Calculations on ZrBi in P63/mmc with r²SCAN yield a volume of 26.8 Å³/atom. When ZrBi (Cmcm) is measured, the volume is 24.80 Å³/atom (293 K, diffraction).
With the study of a defect (r²SCAN+rVV10, against HSE06's band edges, with one trapped carrier's self-interaction removed), we obtain for Na replacing Mg in Mg2TeSe in R3m, #160 a defect's formation energy in mid-gap, under the growth that favours it of 0.34 eV.
With a fit to the RPA's screening (on r²SCAN's bands), we obtain for Mg4HgSe5 in P3m1 an inverse range of the screening of 1.13 Å⁻¹.
Calculations on chromium dinitride in P63/mmc, #194 with HSE yield a calculated band gap of 0.72 eV.
With r²SCAN+U, we obtain for a (111) slab of cubic yttrium sesquioxide (remark: with the H2O and NH3 split) an adsorption energy of H2O on a metal or metalloid ion less that of NH3 of -0.96 eV.
With HSE, we obtain for Ag2CdGeS4 in Pmn21 a net moment of 0.00 μB/atom.
With r²SCAN, we obtain for Tl4Nb4O13 in F-43m, #216 a largest atomic moment of 0.57 μB, a magnetisation of 0.08 T and a size of the spin polarisation at Fermi level of 8 %.
With r²SCAN+U, we obtain for Ho3Fe5O12 garnet a volume of 11.8 Å³/atom.
Calculations on Mg2Al2Te2S3 in P-3m1 with HSE yield a calculated least direct gap of 3.70 eV and a calculated band gap with spin-orbit coupling of 2.80 eV.
With r²SCAN, we obtain for a (0001) slab of GdCd3 in P63/mmc, #194 a surface energy of 0.83 J/m2.
With r²SCANh, we obtain for Ag18BiIn8Al9O36 in P-3m1, #164 a calculated band gap with spin-orbit coupling of 1.81 eV, a density of 6.95 g/cm³ and an energy above competing phases of 120 meV/atom.
Calculations on MgTiN2 in Pnma, #62 with HSE yield a calculated least direct gap of 1.65 eV.
Calculations on a (100) slab of murdochite-type Ni6MnO8 with band alignment (HSE06, as a correction to r²SCAN+U) yield a barrier for electrons from GaAs by HSE06 of 0.92 eV, a barrier for holes from GaAs by HSE06 of 1.14 eV and a limiting barrier from GaAs by HSE06 at the most stable face of 0.92 eV.
With r²SCAN0, we obtain for KSr23Zr4O32 in Cmmm, #65 (remark: the magnetic order is undecided) a largest atomic moment of 0.25 μB and a magnetisation of 0.01 T.
Calculations on K3Mn2O8 in R-3m with r²SCAN+U (remark: the magnetic order is undecided) yield a net moment of 0.08 μB/atom.
Calculations on the (310) surface of Sc3SnB in Pm-3m with GGA-PBEsol yield a surface energy of 1.74 J/m2.
With GGA-PBEsol, we obtain for Co3In2O8 in C2/m, #12 (compare: mixture) a volume in PBEsol of 10.36 Å³ per atom, a formation energy in PBEsol of -1.294 eV per atom and a largest moment on an atom in PBEsol of 0.33 μB.
Calculations on dilithium oxide in Fm-3m, #225 (atoms: as cut) with G₀W₀@r²SCAN yield a calculated band gap by G0W0 of 8.20 eV. When it is measured, the band gap is 8.0 eV (single crystal).
Calculations on a (100) slab of LaPd8Cu4 in I4/mmm, #139 with r²SCAN yield an adsorption energy of F by r2SCAN of -1.147 eV.
With r²SCAN, we obtain for Ni25Si9 in P-3, #147 a net moment of 0.00 μB/atom.
With r²SCAN+rVV10, we obtain for Rb2Zr3Te6 in C2/m, #12 an energy of formation of -1.17 eV/atom.
With r²SCAN+rVV10, we obtain for AgCuCdSiTe4 in I-4, #82 an energy above competing phases of 6 meV/atom.
Calculations on NiSnS in P213, #198 with r²SCAN yield a bulk modulus of 107 GPa.
With r²SCAN, we obtain for TaFeAs in Pnma, #62 a density of 12.39 g/cm³, an energy above competing phases of 160 meV/atom and a states at Fermi level of 0.54 per eV per atom.
Calculations on Ra5YO6 in C2/m, #12 with r²SCAN yield a shear modulus of 35 GPa and a Young's modulus of 91 GPa.
Calculations on MgHg2Cd2Te5 in C2, #5 with r²SCAN yield a shear modulus of 14 GPa and a Young's modulus of 37 GPa.
With r²SCAN, we obtain for Sc6O in P-31m, #162 a largest atomic moment of 0.19 μB, a magnetisation of 0.00 T, a size of the spin polarisation at Fermi level of 0.00 % and a lead of parallel spins over the best other order of -4 meV per magnetic atom.
Calculations on Tl24SrZn7Cl40 in I-4m2, #119 with HSEsol yield a net moment of 0.00 μB/atom.
Calculations on BaCu2Te2 in Pnma, #62 with HSEsol yield a net moment of 0.00 μB/atom.
With r²SCAN+rVV10, we obtain for α-BaAl2Ge2 a bulk modulus of 60 GPa.
Calculations on Ge replacing Te in Zn3TeSe2 in Cc, #9 with the study of a defect (r²SCAN+rVV10, against HSE06's band edges, with one trapped carrier's self-interaction removed) yield a defect's formation energy in mid-gap, under the growth that favours it of 1.91 eV and a defect's formation energy in mid-gap on its cheapest site, under the growth that favours it of 1.91 eV.
With r²SCAN, we obtain for Ba6IrO2 in C2/m, #12 (remark: the magnetic order is undecided) a net moment of 0.06 μB/atom.